At the DFT (PBE) level, VPt3 in Pm-3m shows a calculated band gap of 0.00 eV.
According to GW (G0W0@PBEsol), SnGeO$_{4}$ in P2$_{1}$/c has a calculated band gap of 1.33 eV.
According to r²SCAN+D3(BJ), Hf$_{2}$SeS$_{3}$ in P-3m1 has a calculated band gap of 1.06 eV.
According to PBE0@PBE, Ta$_{2}$LiNaO$_{6}$ in R3 has a calculated band gap of 7.12 eV.
According to DFT (PBEsol), spinel germanium nitride has a calculated band gap of 2.12 eV.
According to DFT (PBE), the (1 1 0) facet of SnHgNa$_{2}$ in F-43m (film 7.6 angstroms in thickness) has a calculated band gap of 0.00 eV.
At the HSE06@PBE level, the (010) surface of Pb2Bi2Te5 in Cm (6.3 Å film) shows a calculated band gap of 1.42 eV.
At the DFT (PBEsol) level, the (1 0 0) facet of NiYSi$_{3}$ in Cmmm (film 3.9 angstroms in thickness) shows a calculated band gap of 0.00 eV. Experimentally, bulk NiYSi3 (Cmmm) has a band gap of 0 eV (a metal, no gap).
At the DFT (PBEsol) level, ZrGeO$_{4}$ (zirconium germanate) in P2$_{1}$/c shows a calculated band gap of 2.96 eV.
According to HSE06@PBE, a freestanding sheet of PtHfS$_{2}$Se$_{2}$ in Pm (2-layer stack) has a calculated band gap of 0.97 eV.
At the DFT (LDA) level, a (11-20) film of MgAl2 (about 7 Å thick ({110} on the underlying cubic axes), with In for the outermost Al) shows a calculated band gap of 0.00 eV.
According to DFT (PBEsol), α-quartz beryllium fluoride has a calculated band gap of 8.33 eV.
According to BLYP+D3(BJ), the (100) surface of CdZnTe2 in Pmn21 (9.0 Å film) has a calculated band gap of 1.93 eV.
According to HSE03, Al$_{3}$In$_{3}$P$_{3}$SbAs$_{2}$ in P31m has a calculated band gap of 0.83 eV.
At the DFT (r2SCAN) level, the (1 0 0) facet of IrTe$_{2}$ (iridium ditelluride) in C2/m (film 10.0 angstroms in thickness) shows a calculated band gap of 0.00 eV. In the lab, bulk IrTe2 (C2/m) shows a band gap of 0 eV (a metal, no gap).
At the hybrid DFT (HSE06) level, the (010) surface of ScGaAlN3 in Imm2 (8.8 Å film) shows a calculated band gap of 3.19 eV.
According to GW (G0W0@PBE), Li$_{3}$Sb (lithium antimonide) in Immm has a calculated band gap of 1.23 eV. As measured, Li3Sb (α, Na3As type, P63/mmc) has a band gap of 1.0 eV (thermal gap, approximate).
At the LDA (VWN) level, a freestanding sheet of β-indium monoselenide in P6$_{3}$/mmc (2-layer stack) shows a calculated band gap of 0.87 eV. Measurements on InSe (P63/mmc) find a band gap of 1.34 eV (as the energy of the lowest free exciton, at 17 K, by optical absorption, on a single crystal).
At the HSE06@PBE level, SnSi$_{3}$O$_{8}$ in C2 shows a calculated band gap of 5.51 eV.
At the DFT (LDA) level, the (0 0 1) facet of pyrite iron disulfide (film 5.3 angstroms in thickness) (remark: doubtful) shows a calculated band gap of 0.38 eV.
At the hybrid DFT (HSE06) level, ReSTe in F-43m shows a calculated band gap of 0.57 eV.
At the DFT (PBE) level, the (0 1 0) facet of Sc$_{2}$InBN$_{4}$ in Cm (film 3.4 angstroms in thickness) (remark: doubtful: the cells may differ in a second way, such as a distortion that only some of them made, so their differences needn't come from the stated change) shows a calculated band gap of 1.48 eV.
At the hybrid DFT (HSE06) level, a freestanding sheet of Ge$_{2}$Sc$_{2}$Se$_{5}$ in P-3m1 (1 monolayer) shows a calculated band gap of 1.36 eV.
According to r²SCAN+rVV10, the (0 1 0) facet of W$_{2}$VCN$_{2}$ in Amm2 (film 8.5 angstroms in thickness) has a calculated band gap of 0.00 eV.